InGaPSb in R3m, (11-20) surface, 4.2 Å film / PBEsol / ionization potential 5.11 eV
In2PSb, slab cut parallel to the (11-20) plane, t_film ≈ 9 Å, surface ∥ parent {110}_cubic / revPBE+D3(BJ) / ionization potential 4.77 eV
BiSb3S3Te3, neutral S on the Te site (site 1 of 3) in a sheet, 20-atom host supercell / PBEsol (remark: doubtful) / ionization potential 5.60 eV
delta-GaSe in P63mc, sheet, 2 layers / LDA / ionization potential 5.71 eV [lab value: GaSe (P-6m2): ionisation energy = 5.4 eV (ultraviolet photoemission in ultrahigh vacuum)]
(11-20) Mg2SSe surface in R3m, no. 160, 8.3-Å-thick slab / r²SCAN / ionization potential 6.53 eV
SnGeO4 in P-421m, (100) surface, 4.6 Å film / PBE0@PBE / ionization potential 10.19 eV
(100) OsSbSe surface in P21/c, no. 14, 11.7-Å-thick slab / SCAN / ionization potential 4.88 eV
ZrTiO4 in Pmn21, (100) surface, 3.9 Å film / optB88-vdW / ionization potential 7.79 eV
(11-20) GaAlN2 surface in P3m1, no. 156, 9.4-Å-thick slab / HSE06@PBE / ionization potential 6.72 eV
ZrGeO4 (zirconium germanate) in Cmmm, no. 65, (100) facet, 13.1-Å-thick slab / HSE06@PBE / ionization potential 9.05 eV
PbSnI6 in R3, no. 146, 2D slab, 1L nanosheet / r²SCAN / ionization potential 6.45 eV
Ge2SbBiS5 in P3m1, no. 156, 2D slab, 1L nanosheet / rev-vdW-DF2 (remark: doubtful) / ionization potential 5.96 eV
InGa5Se6 in Cm, no. 8, 2D slab, 1L nanosheet / HSE06@PBE (remark: doubtful) / ionization potential 6.24 eV
HfTiO4 (hafnium titanate) in P21, no. 4, (001) facet, 10.2-Å-thick slab / LDA+U / ionization potential 4.38 eV
(11-20) CdSiNSb surface in P3m1, no. 156, 5.9-Å-thick slab / PBE / ionization potential 4.84 eV
(11-20) In2GaSb3 surface in P3m1, no. 156, 9.0-Å-thick slab / PBE+D3(BJ) / ionization potential 4.54 eV